{"compound": "NiTi", "space_group": "P21/m", "expt.": "volume 13.73 Å³/atom (diffraction)", "method": "LDA", "volume [Å³ per atom]": 13}
{"compound": "CaPdAg4", "space_group": "F-43m", "system": "biaxial ε_∥ = +1%, (111) plane", "method": "r²SCAN", "volume [Å³ per atom]": 19}
{"compound": "AuAlS2", "space_group": "I-42d", "method": "LDA", "volume [Å³ per atom]": 20}
{"compound": "TiCoGe", "space_group": "P-62m", "system": "biaxial ε_∥ = +3.6%, (0001) plane", "method": "HSE06", "remark": "doubtful", "volume [Å³ per atom]": 14}
{"compound": "Ti4NiPd", "space_group": "Cmmm", "method": "HSE06", "volume [Å³ per atom]": 15}
{"compound": "SrZn2As2", "space_group": "I4/mmm", "method": "PET-MAD-S 1.6 (machine-learned potential)", "volume [Å³ per atom]": 22}
{"compound": "TaAu3Al2", "space_group": "P4/mmm", "method": "optPBE-vdW", "volume [Å³ per atom]": 17}
{"compound": "CaRu2SiGe", "space_group": "I4mm", "method": "vdW-DF-cx", "volume [Å³ per atom]": 17}
{"compound": "SrCuFeB2", "space_group": "I-4m2", "method": "SevenNet-l3i5 (machine-learned potential)", "volume [Å³ per atom]": 15}
{"compound": "MoP2", "space_group": "Cmc21", "system": "biaxial ε_∥ = -2%, (100) plane", "method": "r²SCAN", "volume [Å³ per atom]": 14}
{"compound": "CS14", "space_group": "R-3m", "system": "pressurized to 6 GPa", "expt.": "CS14 (R-3m) at ambient pressure: volume 25.30 Å³/atom (diffraction)", "method": "BEEF-vdW", "volume [Å³ per atom]": 21}
{"compound": "Mo2Sn3Pb", "space_group": "Fmm2", "method": "BEEF-vdW", "volume [Å³ per atom]": 22}